Calculated properties

- trigonal CaZn₃O₄ (P3m1, No. 156): SevenNet-l3i5 (machine-learned potential) B_0 108 GPa
- hexagonal NaLiS₂ (P6₃/mmc, No. 194), -1.6% uniaxial strain along [1-100]: PBE0@PBE calculated electronic band gap 2.63 eV
- cubic strontium titanium oxide (Pm-3m, No. 221), -0.8% uniaxial strain along [111]: PBE+U V/N 12.3 A^3/atom; vs lab value: unstrained SrTiO3 (Pm-3m): volume = 11.91 Å³/atom (diffraction)
- orthorhombic TiWSi₄ (F222, No. 22): DFT-PBE unit cell dimension a 4.687 angstrom, b-axis lattice constant 8.307 angstrom, lattice constant c 8.562 angstrom, ρ 6.855 g cm⁻³, nearest-neighbor distance averaged over all atoms 2.515 angstrom
- Pb2HfTiO6 (P4mm), +1% uniaxial strain along [001]: DFT-PBEsol calculated E_g^dir 2.741 eV
- TlIn2 (P6/mmm), on the lattice of TlBi2: DFT-PBEsol Drude ħω_p (rms average over x, y and z) 7.118 eV, ω_p (basal plane) 7.047 eV, c-axis Drude plasma frequency 7.257 eV, ρ × λ (directional average) 10.84 10⁻¹⁶ Ω m², ρ_0λ within the basal plane 10.92 10⁻¹⁶ Ω m², c-axis resistivity scaling figure of merit (ρ_0λ) 10.68 10⁻¹⁶ Ω m²
- Nb3Sb (Pm-3n), +1.6% uniaxial strain along [001]: DFT-PBE ρ 8.936 g cm⁻³, nearest-neighbor distance averaged over all atoms 2.719 angstrom, shortest Nb–neighbor distance in the first coordination shell 2.623 angstrom, d_max from Nb to its first coordination shell 3.271 angstrom, mean strain normal to the load axis -0.375 %; vs lab value: unstrained Nb3Sb (β-W, Pm-3n): density = 8.83 g/cm³
- trigonal PbMg₂SSe₂ (P-3m1, No. 164): revPBE formation energy -0.96 eV per atom